| crystal | space group | system | method | remark | result | measured |
|---|---|---|---|---|---|---|
| SrAs4O6Br2 | I4/mmm | - | r²SCAN+D3(BJ) | - | density of states within about 0.4 eV of the Fermi level 0.086 states/eV per atom | - |
| cubic Cs2SiH6 | Fm-3m, no. 225 | +2% [001] uniaxial strain, lateral dimensions fixed | DFT (LDA) | doubtful | hole mass (harmonic mean over directions) 1.490 m_e | - |
| rhombohedral RuGaCl6 | R-3, no. 148 | - | WC | - | density of states within about 0.2 eV of the Fermi level 0.606 states/eV per atom; spin polarisation near the Fermi level -53.89 %; largest spin moment on one atom 0.585 μB | - |
| hexagonal germanium selenide | P6_3/mmc, no. 194 | (10-10) plane strained biaxially by +1.2% | hybrid DFT (HSE06) | - | computed band gap 0.00 eV | unstrained GeSe (Pnma): band gap 1.0 eV (single crystal, optical absorption) |